Task: estimate the r2SCAN meta-GGA result for La2Th2Ge3 (I213).
Answer: theoretical density 8.13 g cm⁻³, energy of cohesion 5.33 eV atom⁻¹ and total density of states (TDOS) at E_F 0.92 per eV per atom

Q: What does r2SCAN+rVV10 give for WTeSe (Pnma)?
A: The formation enthalpy is -0.3 eV atom⁻¹.

Task: estimate the r2SCAN+rVV10 result for a neutral missing In atom (v_{In}) in spinel CdIn2Se4.
Answer: M_tot(with vacancy) − M_tot(pristine) 1 μB

Task: estimate the r2SCAN+rVV10 result for ZnSe (Pbam, No. 55).
Answer: G-modulus 27 GPa and elastic modulus 71 GPa
Measurements on ZnSe (F-43m) find a shear modulus of 29.1 GPa. Measurements on ZnSe (zincblende, F-43m) find a Young's modulus of 67 GPa.

Q: What does r2SCAN meta-GGA give for the KHf4Nb8C8Se8(0001) surface (P3m1, No. 156)?
A: The E_surf is 0.2 J m-2.

Task: estimate the r2SCAN meta-GGA result for the WMo2Al8(31-2) surface (C2/m, No. 12).
Answer: electron work function 4.6 eV

Task: estimate the r2SCAN meta-GGA result for Cs2W2O7 (P21/c, No. 14).
Answer: theoretical density 6.61 g cm⁻³, energy above the convex hull of competing phases 12 meV per atom and energy of cohesion 5.75 eV atom⁻¹

Q: What does r2SCAN meta-GGA give for RbSbF6 (R-3, No. 148)?
A: The formation enthalpy is -2.8 eV atom⁻¹.

Q: What does HSE06 hybrid DFT give for AuCrO2 (R-3m, No. 166)?
A: The calculated band gap is 2.2 eV.

Q: What does r2SCAN meta-GGA give for CaRhTeO6 (P312, No. 149) (remark: the magnetic order is undecided)?
A: The maximum atomic magnetic moment μ_max is 0.50 μB, the net magnetization is 0.10 T and the ferromagnetic stabilization energy relative to the lowest competing magnetic order is 0.0 meV per magnetic atom.

Q: What does r2SCAN meta-GGA give for the LuScTi4Ni8Pd10(101) surface (P4/mmm, No. 123) (without spin polarization)?
A: The E_surf is 2.0 J m-2.

Q: What does r2SCAN meta-GGA give for CuV3O9 (C2/c, No. 15)?
A: The maximum atomic magnetic moment μ_max is 1.03 μB, the net magnetization is 0.00 T and the ferromagnetic stabilization energy relative to the lowest competing magnetic order is -31 meV per magnetic atom.

Task: estimate the r2SCAN meta-GGA result for the Tm3Rh2Ge2(012) surface (Pbcm, No. 57).
Answer: electron work function 3.8 eV

Task: estimate the r2SCAN meta-GGA result for MgBeAl2Si2N6 (P21, No. 4).
Answer: volume per atom 10 A^3/atom

Q: What does r2SCAN meta-GGA give for Mg4TiPd5 (Cmmm, No. 65)?
A: The bulk elastic modulus is 111 GPa.

Q: What does r2SCAN meta-GGA give for Rb5Mo4AsO16 (P-1)?
A: The formation enthalpy is -2.1 eV atom⁻¹.

Q: What does r2SCAN meta-GGA give for ScPt2In2 (Pmmn, No. 59)?
A: The G-modulus is 37 GPa and the elastic modulus is 101 GPa.

Q: What does r2SCAN meta-GGA give for the La16SmIr15O48(01-1) surface (P-1, No. 2) (remark: 4f levels left out)?
A: The IP is 3.2 eV.

Task: estimate the r2SCANh result for Ca7SnNb8F48 (Cm, No. 8).
Answer: volume per atom 19 A^3/atom

Task: estimate the r2SCAN+rVV10 result for Cs3SiB11H2 (C2/m, No. 12).
Answer: G-modulus 27 GPa and elastic modulus 70 GPa

Task: estimate the r2SCAN meta-GGA result for a neutral missing O atom (v_{O}) in Li3Mn3O8 (C2/c, No. 15) (under oxygen-rich conditions).
Answer: energy of formation 0.5 eV

Q: What does r2SCAN+rVV10 give for the Cs2ZnGeTe4(211) surface (I-42m, No. 121)?
A: The E_surf is 0.3 J m-2.

Task: estimate the r2SCAN+rVV10 result for RbAg6Cl12 (R-3, No. 148).
Answer: elongation ratio of the Wulff shape 1, ECS flatness 1.17, surface area fraction of the dominant form on the equilibrium crystal shape 21 %, weighted surface energy of the Wulff shape 0.31 J m-2, formation energy of a 5 nm nanoparticle -0.726 eV atom⁻¹ and particle sphericity from the Wulff construction 0.96

Q: What does r2SCAN+rVV10 give for Sc4TaN5 (Immm, No. 71)?
A: The magnetization M is 0.0 μB per atom.

Task: estimate the the study of adsorption in BEEF-vdW (on RPBE's structures) result for the W2Pt2C(0001) surface (P63/mmc, No. 194) (slab: large).
Answer: Bayesian error estimate σ for the adsorption energy of fluorine (BEEF-vdW) 0.12 eV

Task: estimate the r2SCAN+rVV10 result for Ca2GeSe4 (Pnma, No. 62).
Answer: theoretical density 3.89 g cm⁻³, energy above the convex hull of competing phases 20 meV per atom and energy of cohesion 4.20 eV atom⁻¹

Q: What does r2SCAN meta-GGA give for UHf3C4 (Pm-3m)?
A: The magnetization M is 0.1 μB per atom.

Q: What does r2SCAN+rVV10 give for TlCu2GeTe4 (I-42m)?
A: The theoretical density is 6.39 g cm⁻³, the energy above the convex hull of competing phases is 89 meV per atom, the energy of cohesion is 3.16 eV atom⁻¹ and the total density of states (TDOS) at E_F is 0.30 per eV per atom.

Q: What does HSE06 hybrid DFT give for wurtzite AlSb?
A: The calculated band gap is 1.6 eV.
In the lab, AlSb (phase not stated) shows a band gap of 1.6 eV (indirect, conduction minimum at X).

Task: estimate the r2SCAN+rVV10 result for tetragonal Na3SbS4 (P-421c).
Answer: magnetization M 0.0 μB per atom

Q: What does r2SCAN meta-GGA give for Ga3AsS3 (R3m)?
A: The volume per atom is 22 A^3/atom.

Task: estimate the DFT (PBEsol) result for the Zr5Pb3O(10-12) surface (P63/mcm, No. 193).
Answer: E_surf 1.3 J m-2